Computed values

ordered Ge₀.₁₂₅Si₀.₈₇₅ [Pmma, No. 51]
functional: hybrid DFT (HSE06)
calculated maximum gap around the Fermi energy: 1.096 eV
calculated gap between the highest occupied and lowest unoccupied levels: 1.096 eV

Cd₅Zn₂Se₃Te₄ [P1, No. 1], neutral fluorine interstitial, 28 atoms per supercell
functional: hybrid DFT (HSE06)
calculated maximum gap around the Fermi energy: 1.603 eV
calculated gap between the highest occupied and lowest unoccupied levels: 0.000 eV

SnSSe [P6₃mc, No. 186], sulfur-site antimony, 1 out of 8
functional: HSE06+D3(BJ)
calculated maximum gap around the Fermi energy: 0.217 eV
calculated gap between the highest occupied and lowest unoccupied levels: 0.000 eV
experimental value: SnSSe (alloy, P-3m1): band gap = 1.59 eV (nanostructure, diffuse reflectance)

ordered CdSe₀.₂Te₀.₈ [I-4m2, No. 119], tellurium-site arsenic (site 2 of 2), 1 out of 12
functional: hybrid DFT (HSE06)
remark: doubtful: the k-mesh, or the interpolation on it, may be too coarse
calculated maximum gap around the Fermi energy: 1.260 eV
experimental value: undoped CdSe0.2Te0.8 (alloy, F-43m): band gap = 1.43 eV (photoluminescence)

CsLiHgSe2 [I-4m2], Mg substituting for Li, 1 in 5
functional: hybrid DFT (HSE06)
calculated maximum gap around the Fermi energy: 1.621 eV
calculated gap between the highest occupied and lowest unoccupied levels: 0.000 eV

ordered AlP₀.₂₅As₀.₇₅ [I-42m, No. 121], neutral antisite aluminum on the arsenic sublattice (site 2 of 2), 64 atoms per supercell
functional: hybrid DFT (HSE06)
remark: doubtful
calculated maximum gap around the Fermi energy: 0.376 eV
calculated gap between the highest occupied and lowest unoccupied levels: 0.376 eV

K₂BaThS₄ [P2/m, No. 10], neutral krypton interstitial, 32 atoms per supercell
functional: DD-RSH-CAM
calculated maximum gap around the Fermi energy: 4.092 eV
calculated gap between the highest occupied and lowest unoccupied levels: 4.092 eV

half-Heusler TiPtGe [F-43m], V substituting for Ge, 25% V
functional: hybrid DFT (HSE06)
calculated maximum gap around the Fermi energy: 0.716 eV
calculated gap between the highest occupied and lowest unoccupied levels: 0.000 eV
maximum local spin moment: 2.166 μB

CaMoSiO5 [C2/c], In substituting for Si, 1 in 4
functional: hybrid DFT (HSE06)
calculated maximum gap around the Fermi energy: 1.856 eV
calculated gap between the highest occupied and lowest unoccupied levels: 0.924 eV
net spin magnetic moment per cell: 7 μB
maximum local spin moment: 1.188 μB

SiS, neutral Si vacancy in a sheet, 48-atom cell
functional: HSEsol
calculated maximum gap around the Fermi energy: 1.067 eV
calculated gap between the highest occupied and lowest unoccupied levels: 1.067 eV

BaCuAsS₄ [I-4, No. 82], sulfur-site selenium, with 25% selenium
functional: DD-r²SCANH
calculated maximum gap around the Fermi energy: 2.166 eV
calculated gap between the highest occupied and lowest unoccupied levels: 2.166 eV

Ga₂Al₄AsSb₅ [P3m1, No. 156], neutral antisite gallium on the aluminum sublattice (site 3 of 4), 36 atoms per supercell
functional: hybrid DFT (HSE06)
calculated maximum gap around the Fermi energy: 0.680 eV
calculated gap between the highest occupied and lowest unoccupied levels: 0.680 eV

orthorhombic Cu₂ZnSiS₄, silicon-site cadmium, 1 out of 4
functional: DFT (r2SCAN)
calculated maximum gap around the Fermi energy: 1.768 eV
calculated gap between the highest occupied and lowest unoccupied levels: 0.000 eV
experimental value: undoped Cu2ZnSiS4 (orthorhombic, wurtzite-derived, Pmn21): band gap = 3.25 eV

SnZrBr6 [R-3]
functional: DFT (r2SCAN)
calculated maximum gap around the Fermi energy: 1.956 eV
calculated gap between the highest occupied and lowest unoccupied levels: 1.956 eV

ordered InP₀.₇₅Sb₀.₂₅ [Amm2, No. 38]
functional: B3PW91
calculated maximum gap around the Fermi energy: 0.892 eV
calculated gap between the highest occupied and lowest unoccupied levels: 0.892 eV

NH4At [P-43m], As substituting for N, 1 in 8
functional: DD-RSH-CAM
calculated maximum gap around the Fermi energy: 4.482 eV
calculated gap between the highest occupied and lowest unoccupied levels: 4.482 eV

hexagonal Mg₃BN₃, magnesium-site zinc (4-fold site), with 16.7% zinc
functional: TM
calculated maximum gap around the Fermi energy: 1.184 eV
calculated gap between the highest occupied and lowest unoccupied levels: 1.184 eV

Zn4SSe3 [I-42m], P substituting for Se (site 2 of 2), 1 in 12
functional: mBEEF
calculated maximum gap around the Fermi energy: 2.251 eV
calculated gap between the highest occupied and lowest unoccupied levels: 0.000 eV

Ga₂Al₂BAs₅ [Cm, No. 8]
functional: RS-DDH
calculated maximum gap around the Fermi energy: 1.305 eV
calculated gap between the highest occupied and lowest unoccupied levels: 1.305 eV

AgAlO₂ [P6₃/mmc, No. 194], aluminum-site boron, 1 out of 8
functional: DSH
calculated maximum gap around the Fermi energy: 3.150 eV
calculated gap between the highest occupied and lowest unoccupied levels: 3.150 eV
experimental value: undoped AgAlO2 (β, cristobalite type): band gap = 2.95 eV

CdSnO₂ [Pm, No. 6]
functional: hybrid DFT (HSE06)
calculated maximum gap around the Fermi energy: 0.990 eV
calculated gap between the highest occupied and lowest unoccupied levels: 0.990 eV

CaHgO₂ [P6₃/mmc, No. 194], calcium-site lanthanum, 1 out of 8
functional: DFT (r2SCAN)
calculated maximum gap around the Fermi energy: 2.671 eV
calculated gap between the highest occupied and lowest unoccupied levels: 0.000 eV

Pb2Ti4O9F2 [C2/m], neutral O vacancy (site 3 of 5), 34-atom cell
functional: HISS
calculated maximum gap around the Fermi energy: 3.489 eV
calculated gap between the highest occupied and lowest unoccupied levels: 0.563 eV
experimental value: undoped Pb2Ti4O9F2 (C2/m): band gap = 3.0 eV (powder, UV-visible diffuse reflectance)

In₄GaAl₃P₈ [Cm, No. 8], aluminum-site thallium (site 2 of 2), 1 out of 6
functional: DFT (r2SCAN)
calculated maximum gap around the Fermi energy: 1.538 eV
calculated gap between the highest occupied and lowest unoccupied levels: 1.538 eV

CaTiF₆ [R-3, No. 148]
functional: hybrid DFT (HSE06)
calculated maximum gap around the Fermi energy: 7.027 eV
calculated gap between the highest occupied and lowest unoccupied levels: 7.027 eV

ZrSHBr, sheet
functional: DFT-PBEsol
calculated maximum gap around the Fermi energy: 2.078 eV
calculated gap between the highest occupied and lowest unoccupied levels: 2.078 eV

NaGdSe₂ [R-3m, No. 166], selenium-site sulfur, with 12.5% sulfur
functional: DFT-PBEsol
calculated maximum gap around the Fermi energy: 1.368 eV
calculated gap between the highest occupied and lowest unoccupied levels: 1.368 eV

SrCaPI [R3m, No. 160], neutral vacant phosphorus site, 28 atoms per supercell
functional: hybrid DFT (HSE06)
calculated maximum gap around the Fermi energy: 1.066 eV
calculated gap between the highest occupied and lowest unoccupied levels: 0.000 eV

Rb2InBiBr6 [R3]
functional: hybrid DFT (HSE06)
calculated maximum gap around the Fermi energy: 1.996 eV
calculated gap between the highest occupied and lowest unoccupied levels: 1.996 eV

orthorhombic CuGeO3 [Pmma], Sb substituting for Ge, 25% Sb
functional: r²SCAN50
remark: not the ground state; doubtful: the moment doesn't fit the electron count, so bands are partly filled on this k-mesh
calculated maximum gap around the Fermi energy: 3.492 eV
calculated gap between the highest occupied and lowest unoccupied levels: 0.000 eV
net spin magnetic moment per cell: 3.5 μB
maximum local spin moment: 0.870 μB
experimental value: undoped CuGeO3 (Pmma): optical gap = 3.5 eV (roughly, at an unstated temperature, from the absorption edge)

InGa3Al2Sb6 [C2], neutral Ga vacancy (site 2 of 3), 36-atom cell
functional: r²SCAN+D3(BJ)
calculated maximum gap around the Fermi energy: 0.651 eV
calculated gap between the highest occupied and lowest unoccupied levels: 0.000 eV

TiSiO₄ [P-42₁m, No. 113]
functional: hybrid DFT (HSE06)
calculated maximum gap around the Fermi energy: 3.399 eV
calculated gap between the highest occupied and lowest unoccupied levels: 3.399 eV